Q: What does r2SCAN+U+rVV10 give for CoCs₃Cl₅ (space group I4/mcm)?
A: The E_f is -1.93 eV per atom.

Q: What does r2SCAN+rVV10 give for FeRbS₂ (space group C2/c)?
A: The average volume per atom is 26.1 Å^3/atom.

Q: What does DFT (r2SCAN) give for ZnRbAs (space group P6₃/mmc)?
A: The E_f is -0.58 eV per atom.

Task: estimate the r2SCAN linear response result for MnLiAs (space group P4/nmm).
Answer: Weiss temperature from linear-response exchange parameters -2201 K

Task: estimate the r2SCAN+rVV10 result for Ba₃Si₂As₄ (space group C2/c).
Answer: magnetic moment per atom 0.00 μB per atom

Task: estimate the r2SCAN+rVV10 result for BaBO2Cl (space group P21).
Answer: bulk elastic modulus 46 GPa

Q: What does DFT (r2SCAN) give for Mn4FeCo2 (space group R-3m)?
A: The average volume per atom is 12.8 Å^3/atom.

Q: What does DFT (r2SCAN) give for La2EuO2F4 (space group P-3m1)?
A: The crystallographic density Dx is 6.17 g/cm3, the signed distance to the hull of all other phases (positive above) is 2 meV per atom and the cohesive energy per atom is 6.27 eV per atom.

Task: estimate the r2SCAN+rVV10 result for WMn₂O₆ (space group P3̄1c).
Answer: E_f -2.21 eV per atom

Q: What does hybrid DFT (HSE06) give for Sr3PtPb (space group Pnma)?
A: The calculated energy gap is 0.00 eV.

Q: What does DFT (r2SCAN) give for TiSi2O6 (space group C2/c)?
A: The E_f is -3.10 eV per atom.

Q: What does r2SCAN with spin-orbit coupling give for Pb4Te3Se (space group R3m)?
A: The CBM Rashba splitting parameter calculated with r²SCAN is 1.48 eV Å, the fraction of the CBM spin texture along a single axis (r2SCAN) is 50 %, the overall weight of one spin axis in the CB-edge spin texture with the r2SCAN meta-GGA is 50 % and the valley splitting Δv of the valence band edge at the r²SCAN level is 0.000 meV.

Q: What does DFT (r2SCAN) give for Cu₄GeO₈ (space group F4̄3m)?
A: The calculated energy gap is 0.89 eV.

Q: What does DFT-PBE give for ZnNaH₃ (space group Pm3̄m)?
A: The E_f is -0.01 eV per atom.

Q: What does DD-r2SCANH with spin-orbit coupling give for BaCO3 (space group R3m)?
A: The calculated energy gap is 8.57 eV.

Task: estimate the r2SCAN+D4 result for GaI₃ (space group I222).
Answer: E_f -0.54 eV per atom
As measured, GaI3 (P21/c) has a formation enthalpy of -239 kJ/mol (at 298 K).

Q: What does r2SCAN+U give for TiFeGeO₅ (space group Cc)?
A: The E_f is -2.31 eV per atom.

Task: estimate the hybrid DFT (HSE06) result for Ba2Ag4PbS5 (space group R-3m).
Answer: magnetic moment per atom 0.00 μB per atom

Q: What does DFT (r2SCAN) give for Cd₄La (space group I4/mmm)?
A: The magnetic moment per atom is 0.00 μB per atom.

Q: What does DFT (r2SCAN) give for Pb3Bi2Si3O12 (space group P21)?
A: The ε_elec from r2SCAN is 4.28.

Q: What does DFT-PBE give for DyNi4In (space group F-43m)?
A: The bulk elastic modulus is 134 GPa.

Task: estimate the HSE06 with spin-orbit coupling result for ZnTe (space group P6422).
Answer: calculated energy gap 1.27 eV
Measurements on ZnTe (cubic, F-43m) find a band gap of 2.26 eV (300 K).

Task: estimate the r2SCAN+rVV10 result for Pt₃Si₂S₆ (space group R3̄m).
Answer: average volume per atom 27.4 Å^3/atom

Q: What does DFT (r2SCAN) give for Na2SnO2 (space group P212121)?
A: The E_f is -1.55 eV per atom.

Q: What does DFT (r2SCAN) give for RbTl2AlF6 (space group Immm)?
A: The magnetic moment per atom is 0.00 μB per atom.

Task: estimate the DFT (r2SCAN) result for Mn4Co2Ge3 (space group Ima2).
Answer: site magnetic moment (max.) 3.75 μ_B, saturation magnetization 0.93 T, Fermi-level spin polarization magnitude 16 % and energy of the lowest non-ferromagnetic order relative to the ferromagnetic state -8 meV per magnetic atom

Q: What does DFT-PBE give for PrSeCl (space group Pnma) (remark: 4f levels left out)?
A: The calculated direct band gap is 1.20 eV.

Q: What does r2SCAN+rVV10 give for ReF₇ (space group P1̄)?
A: The calculated energy gap is 2.94 eV.

Task: estimate the evGW0 result for CaLiN (space group Cmcm).
Answer: calculated energy gap 1.49 eV

Task: estimate the DFT (r2SCAN) result for scheelite-type VYO₄ (space group I4₁/a).
Answer: crystallographic density Dx 4.78 g/cm3, signed distance to the hull of all other phases (positive above) 23 meV per atom and cohesive energy per atom 6.63 eV per atom
In experiments on VYO4 (zircon type, I41/amd), the density is 4.25 g/cm³ (synthetic).

Task: estimate the DFT-PBE result for Ni3PtS4 (space group P42/m).
Answer: average volume per atom 15.4 Å^3/atom

Task: estimate the DFT (r2SCAN) result for Yb4Sb2O (space group I4/mmm).
Answer: magnetic moment per atom 0.00 μB per atom